Simulation summary

[r2SCAN+rVV10] HfOS in P213, no. 198: average volume per atom = 15.1 Å³/atom
[DFT-r2SCAN] TaMoS4 in Cm, no. 8: average volume per atom = 19.6 Å³/atom
[DFT-r2SCAN] CuZn2RhO4 in R-3m, no. 166: average volume per atom = 11.8 Å³/atom
[DFT-r2SCAN] CoRuP2 in Pmn21, no. 31: average volume per atom = 12.5 Å³/atom
[r2SCAN+rVV10] vacancy-ordered double perovskite Cs2PtBr6 in Fm-3m, no. 225: average volume per atom = 33.0 Å³/atom
[r2SCAN+rVV10] Na3Sn2Bi in P4/mmm, no. 123: average volume per atom = 26.2 Å³/atom
[DFT-r2SCAN] Ba3Sn2S in Cmmm: average volume per atom = 38.2 Å³/atom
[r2SCAN+rVV10] TiTcRuSb in P42/mmc: average volume per atom = 15.3 Å³/atom
[DFT-r2SCAN] Tl5Cu9Te10 in I-4, no. 82: average volume per atom = 25.7 Å³/atom
[DFT-r2SCAN] KVO3 in Pbcm, no. 57: average volume per atom = 15.7 Å³/atom [measured: volume 15.87 Å³/atom (diffraction)]
[DFT-r2SCAN] Ca3Cu4Ge in I4/mcm, no. 140: average volume per atom = 21.6 Å³/atom
[r2SCAN+D4] cinnabar-type HgSe in P3221: average volume per atom = 26.7 Å³/atom [measured: HgSe (F-43m): volume 27.98 Å³/atom (diffraction)]
[DFT-r2SCAN] MgAg in I41/amd: average volume per atom = 18.0 Å³/atom [measured: MgAg (Pm-3m): volume 18.16 Å³/atom (diffraction)]
[r2SCAN+U] FeAsF6 in R3, no. 146: average volume per atom = 13.5 Å³/atom
[rev-vdW-DF2] BeIBr in Cmmm: average volume per atom = 31.3 Å³/atom
[DFT-r2SCAN] Li2BiSbO6 in R3, no. 146: average volume per atom = 11.9 Å³/atom
[r2SCAN+rVV10] cubic perovskite CsSnF3: average volume per atom = 20.8 Å³/atom [measured: CsSnF3 (P21/c): volume 22.72 Å³/atom (296 K, diffraction)]
[DFT-HSE06] SrPb2Sb2 in P-3m1, no. 164: average volume per atom = 36.8 Å³/atom
[DFT-r2SCAN] LaAlSi in I41md, no. 109: average volume per atom = 23.0 Å³/atom
[DFT-PBEsol] LaReSi in P4/nmm, no. 129: average volume per atom = 20.8 Å³/atom
[DFT-PBEsol] HfIrSn4 in P4/nbm, no. 125: average volume per atom = 21.5 Å³/atom
[r2SCAN+rVV10] PbSnW2O8 in P1, no. 1: average volume per atom = 14.7 Å³/atom
[r2SCAN+rVV10] Sn3S2Br2 in C2/m: average volume per atom = 28.3 Å³/atom
[DFT-r2SCAN] TiAl3C in P4/mmm: average volume per atom = 14.1 Å³/atom
[DFT-r2SCAN] SrCu2Be3 in P6/mmm, no. 191: average volume per atom = 14.2 Å³/atom
[DFT-r2SCAN] RbCu3Te2 in C2/m, no. 12: average volume per atom = 24.4 Å³/atom
[r2SCAN+rVV10] Pr2Pt8B in Amm2, no. 38: average volume per atom = 17.6 Å³/atom
[r2SCAN+rVV10] RbAg2Sc3Te6 in C2/m: average volume per atom = 30.8 Å³/atom
[DFT-r2SCAN] TiNb2O7 in Cm, no. 8: average volume per atom = 13.3 Å³/atom
[r2SCAN+rVV10] Zr5Os in Pmmn, no. 59: average volume per atom = 21.0 Å³/atom
[optB86b-vdW] MoI2F6 in Fmmm: average volume per atom = 23.6 Å³/atom
[DFT-r2SCAN] Sm4O4Se3 in Amm2: average volume per atom = 19.2 Å³/atom [measured: volume 19.02 Å³/atom (293 K, diffraction)]